PET-MAD-S 1.6 (machine-learned potential) predicts that Ru$_{3}$ZrN$_{4}$ (C2/m) has a G$_{H}$ of 91.12 GPa, a Hill-averaged Young's modulus of 247.5 GPa, an isotropic Poisson ratio (VRH) of 0.358, a polycrystalline longitudinal elastic wave velocity v$_{l}$ of 6.701 km s⁻¹, a polycrystalline shear wave velocity of 3.151 km s⁻¹ and a Θ$_{D}$ (elastic) of 487.1 K. PBE predicts that Na$_{2}$NiF$_{6}$ (Fm$\bar{3}$m) has a G$_{H}$ of 13.85 GPa, a Hill-averaged Young's modulus of 35.87 GPa, an elastic stiffness c11 of 46.26 GPa, an elastic stiffness c12 of 20.50 GPa and an elastic stiffness c44 of 14.55 GPa. Stillinger-Weber (force field) gives Zn$_{2}$SeTe (P3m1) a G$_{H}$ of 32.74 GPa, a Hill-averaged Young's modulus of 86.17 GPa, an elastic stiffness c11 of 132.4 GPa, an elastic stiffness c12 of 63.28 GPa, an elastic stiffness c13 of 49.13 GPa and an elastic stiffness c33 of 118.7 GPa. PET-OMat-S (machine-learned potential) predicts that WTi$_{3}$O$_{8}$ (C2/m) has a G$_{H}$ of 83.40 GPa, a Hill-averaged Young's modulus of 221.0 GPa, an isotropic Poisson ratio (VRH) of 0.325, a polycrystalline longitudinal elastic wave velocity v$_{l}$ of 7.533 km s⁻¹, a polycrystalline shear wave velocity of 3.836 km s⁻¹ and a Θ$_{D}$ (elastic) of 573.4 K. PBE gives rock salt barium monoselenide a G$_{H}$ of 21.46 GPa, a Hill-averaged Young's modulus of 53.63 GPa, an elastic stiffness c11 of 80.49 GPa, an elastic stiffness c12 of 13.29 GPa and an elastic stiffness c44 of 15.77 GPa. PET-OMat-S (machine-learned potential) gives AgScSTe (P1) a G$_{H}$ of 8.09 GPa, a Hill-averaged Young's modulus of 22.69 GPa, an isotropic Poisson ratio (VRH) of 0.403, a polycrystalline longitudinal elastic wave velocity v$_{l}$ of 3.330 km s⁻¹, a polycrystalline shear wave velocity of 1.342 km s⁻¹ and a Θ$_{D}$ (elastic) of 147.5 K. Stillinger-Weber (force field) gives Zn$_{2}$Hg$_{3}$SeTe$_{4}$ (Imm2) a G$_{H}$ of 17.19 GPa, a Hill-averaged Young's modulus of 46.05 GPa, an isotropic Poisson ratio (VRH) of 0.339, a polycrystalline longitudinal elastic wave velocity v$_{l}$ of 3.127 km s⁻¹, a polycrystalline shear wave velocity of 1.542 km s⁻¹ and a Θ$_{D}$ (elastic) of 165.2 K. PET-MAD-S 1.6 (machine-learned potential) gives SnSi4C5 (R3m) a G$_{H}$ of 148.3 GPa, a Hill-averaged Young's modulus of 354.5 GPa, an elastic stiffness c11 of 420.8 GPa, an elastic stiffness c12 of 95.18 GPa, an elastic stiffness c13 of 58.07 GPa and an elastic stiffness c33 of 479.2 GPa. MACE-MPA-0 (machine-learned potential) predicts that HfTiSnSiO$_{8}$ (Pmmm) has a G$_{H}$ of 102.0 GPa, a Hill-averaged Young's modulus of 263.5 GPa, an isotropic Poisson ratio (VRH) of 0.292, a polycrystalline longitudinal elastic wave velocity v$_{l}$ of 7.458 km s⁻¹, a polycrystalline shear wave velocity of 4.045 km s⁻¹ and a Θ$_{D}$ (elastic) of 602.0 K. MACE-MPA-0 (machine-learned potential) predicts that periclase (magnesium monoxide) has a G$_{H}$ of 114.3 GPa, a Hill-averaged Young's modulus of 272.7 GPa, an elastic stiffness c11 of 265.5 GPa, an elastic stiffness c12 of 88.88 GPa, an elastic stiffness c44 of 135.9 GPa and an isotropic Poisson ratio (VRH) of 0.192. Experiment gives MgO (Fm-3m) a shear modulus of 130 GPa (periclase, 298 K), a Young's modulus of 310 GPa (ceramic, typical value), a C11 of 286 GPa (single crystal, 298 K, adiabatic), a C12 of 96.5 GPa (rock salt, single crystal, 293 K), a C44 of 148 GPa (periclase, single crystal, 298 K) and a Poisson's ratio of 0.18 (298 K). SevenNet-l3i5 (machine-learned potential) predicts that CdSnN$_{2}$ (cadmium tin nitride) (P3m1) has a G$_{H}$ of 35.07 GPa, a Hill-averaged Young's modulus of 95.10 GPa, an elastic stiffness c11 of 154.1 GPa, an elastic stiffness c12 of 88.83 GPa, an elastic stiffness c13 of 76.74 GPa and an elastic stiffness c33 of 200.6 GPa. MACE-MPA-0 (machine-learned potential) gives CoAuCu (P3m1) a G$_{H}$ of 47.26 GPa, a Hill-averaged Young's modulus of 127.8 GPa, an elastic stiffness c11 of 232.3 GPa, an elastic stiffness c12 of 128.6 GPa, an elastic stiffness c13 of 87.59 GPa and an elastic stiffness c33 of 230.1 GPa. SevenNet-0 (machine-learned potential) gives Sr2HfZrO6 (P4mm) a G$_{H}$ of 66.90 GPa, a Hill-averaged Young's modulus of 174.3 GPa, an elastic stiffness c11 of 274.8 GPa, an elastic stiffness c12 of 117.4 GPa, an elastic stiffness c13 of 84.07 GPa and an elastic stiffness c33 of 222.3 GPa. GFN1-xTB (tight binding) gives Al$_{4}$P$_{3}$As (P$\bar{4}$m2) a G$_{H}$ of 35.17 GPa, a Hill-averaged Young's modulus of 90.32 GPa, an elastic stiffness c11 of 124.2 GPa, an elastic stiffness c12 of 31.04 GPa, an elastic stiffness c13 of 54.09 GPa and an elastic stiffness c33 of 100.3 GPa. MACE-MPA-0 (machine-learned potential) gives WMoO6 (P21/m) a G$_{H}$ of 81.29 GPa and a Hill-averaged Young's modulus of 203.1 GPa. PBEsol gives HgZnSe$_{2}$ (P3m1) a G$_{H}$ of 18.65 GPa, a Hill-averaged Young's modulus of 50.35 GPa, an elastic stiffness c11 of 77.36 GPa, an elastic stiffness c12 of 44.20 GPa, an elastic stiffness c13 of 39.50 GPa and an elastic stiffness c33 of 105.6 GPa. MACE-MPA-0 (machine-learned potential) gives Mo$_{5}$Ag (P2/m) a G$_{H}$ of 73.10 GPa and a Hill-averaged Young's modulus of 198.2 GPa. MACE-MPA-0 (machine-learned potential) predicts that Ba$_{2}$ZrHfO$_{6}$ (Fm$\bar{3}$m) has a G$_{H}$ of 91.04 GPa, a Hill-averaged Young's modulus of 228.2 GPa, an elastic stiffness c11 of 294.0 GPa, an elastic stiffness c12 of 84.54 GPa, an elastic stiffness c44 of 82.91 GPa and an isotropic Poisson ratio (VRH) of 0.254. SevenNet-l3i5 (machine-learned potential) predicts that PdNiSi$_{2}$ (P2$_{1}$/m) has a G$_{H}$ of 33.77 GPa and a Hill-averaged Young's modulus of 94.50 GPa. LDA predicts that GeSSe (P3m1) has a G$_{H}$ of 21.53 GPa, a Hill-averaged Young's modulus of 55.40 GPa, an elastic stiffness c11 of 130.7 GPa, an elastic stiffness c12 of 51.19 GPa, an elastic stiffness c13 of 23.24 GPa and an elastic stiffness c33 of 33.37 GPa. r2SCAN+D3(BJ)-ATM gives CdZnSe$_{2}$ (R3m) a G$_{H}$ of 20.45 GPa, a Hill-averaged Young's modulus of 54.95 GPa and a ΔE (vs. P$\bar{4}$m2 phase) of 12.89 meV/atom. PET-OMat-S (machine-learned potential) predicts that Ir$_{2}$GeSi (P2$_{1}$) has a G$_{H}$ of 66.74 GPa, a Hill-averaged Young's modulus of 181.1 GPa, an isotropic Poisson ratio (VRH) of 0.356, a polycrystalline longitudinal elastic wave velocity v$_{l}$ of 4.612 km s⁻¹, a polycrystalline shear wave velocity of 2.178 km s⁻¹ and a Θ$_{D}$ (elastic) of 300.5 K. SevenNet-0 (machine-learned potential) predicts that diamond-cubic Ge (Fd-3m) has a G$_{H}$ of 11.49 GPa, a Hill-averaged Young's modulus of 31.67 GPa, an elastic stiffness c11 of 60.98 GPa, an elastic stiffness c12 of 34.28 GPa, an elastic stiffness c44 of 10.40 GPa and an isotropic Poisson ratio (VRH) of 0.378. Experiment gives it a shear modulus of 54.8 GPa, a Young's modulus of 132 GPa, a C11 of 128.9 GPa (single crystal, 298 K), a C12 of 48 GPa (diamond), a C44 of 67 GPa (cubic, single crystal, 298 K, adiabatic) and a Poisson's ratio of 0.207 (isotropic average of measured elastic constants). MACE-MPA-0 (machine-learned potential) predicts that InSb (F-43m) (on the lattice of GaSb) has a G$_{H}$ of 9.91 GPa, a Hill-averaged Young's modulus of 28.70 GPa, an elastic stiffness c11 of 94.97 GPa, an elastic stiffness c12 of 88.75 GPa, an elastic stiffness c44 of 20.42 GPa and an isotropic Poisson ratio (VRH) of 0.447. In experiments on unstrained InSb (F-43m), the shear modulus is 22.1 GPa (isotropic average of measured elastic constants), the C12 is 36.5 GPa (single crystal, 298 K, adiabatic) and the Poisson's ratio is 0.298 (isotropic average of measured elastic constants). In experiments on unstrained InSb (cubic ZnS structure, F-43m), the C44 is 30.2 GPa. In experiments on unstrained InSb (zincblende, F-43m), the Young's modulus is 61.9 GPa (isotropic polycrystal average) and the C11 is 66.69 GPa.